First-principles data

## GeMgN₂ (11-20) [P3m1], thickness t = 6.4 Å
PBEsol results
computed band gap: 1.11 eV
experimental value: GeMgN2 (Pna21): band gap = 4.28 eV (film, optical transmittance)

## CHfMoN (11-20) [P3m1], thickness t = 7.4 Å
PBEsol results
density of states within about 0.2 eV of the Fermi level: 0.559 states/eV per atom

## S₂Se₂SnZr [P2/m]
r2SCAN+rVV10 results
remark: doubtful: it includes the strain energy of another functional's geometry
energy of formation: -1.06 eV/atom

## O₆RuSnSr₂ [I4/m]
r2SCAN results
net moment: 0.20 μB/atom